Calculated properties

crystal; symmetry; case; theory; remark; result; experiment
AgLaO₂; P6₃/mmc; -; r2SCAN+D4; -; static permittivity 29; -
W; Pm-3n; -0.75% biaxial strain in the (001) plane; mBEEF; -; volume 15 Å³/atom; unstrained W (Pm-3n): volume 16.42 Å³/atom (diffraction)
CaAu3B; P-6m2; -; HSE06 hybrid DFT; doubtful: it includes the strain energy of another functional's geometry; energy of formation 0.0 eV/atom; -
Y3IrNi2Al3; P-62m; on the lattice of Y3IrPd2Al3; HSE06 hybrid DFT; -; theoretical band gap 0.0 eV; -
VW₂N₃; R32; -; LAK; -; volume 10 Å³/atom; -
Mg₂Ni₃As; R-3m; -; SevenNet-0 (machine-learned potential); -; lowest optical phonon at the zone centre (negative if imaginary) 91.62 cm⁻¹; -
KNaS; P4/nmm; -; mBEEF; -; theoretical band gap 3.2 eV; -
In₂AsPSe₈; P1; -; r2SCAN+D3(BJ); -; bulk modulus 18 GPa; -
HfNb₂N; P4/nmm; -; PBEsol+DMFT; -; "largest lasting moment of a d shell in the paramagnet 0.182 μB; largest instantaneous moment of a d shell 1.738 μB; mass enhancement of the quasiparticles 1.105"; -
Hf₂TaTi₃N₆; R32; -; AM05; -; density of states within about 0.4 eV of the Fermi level 0.365 states/eV per atom; -
monoclinic As₂Te₃; -; +2% (001) biaxial strain; DD-r2SCANH; -; theoretical smallest direct gap 0.637 eV; unstrained As2Te3 (C2/m): band gap 1.0 eV (298 K)
Ta₃Ni₂; I4/mmm; -; BEEF-vdW; -; "density of states within about 0.2 eV of the Fermi level 0.773 states/eV per atom; shear modulus (Hill average) 59.38 GPa; Young's modulus (Hill average) 162.2 GPa; elastic constant C11 240.2 GPa; elastic constant C12 205.8 GPa; elastic constant C13 165.5 GPa"; -
LiYRhP; F-43m; -; DFT-LDA; -; hole mass (harmonic mean over directions) 0.329 m_e; -
In₆BiSbTe₄; C2/m; -; r2SCAN meta-GGA; -; "density of states within about 0.4 eV of the Fermi level 0.319 states/eV per atom; highest zone-centre vibration of the computed cell 123.7 cm⁻¹"; -
Ba₃La; P-6m2; -; HSE06 hybrid DFT; -; theoretical band gap 0.0 eV; -
Au3Al2; I4/mmm; -; DFT-LDA; doubtful: it includes the strain energy of another functional's geometry; energy of formation -0.4 eV/atom; -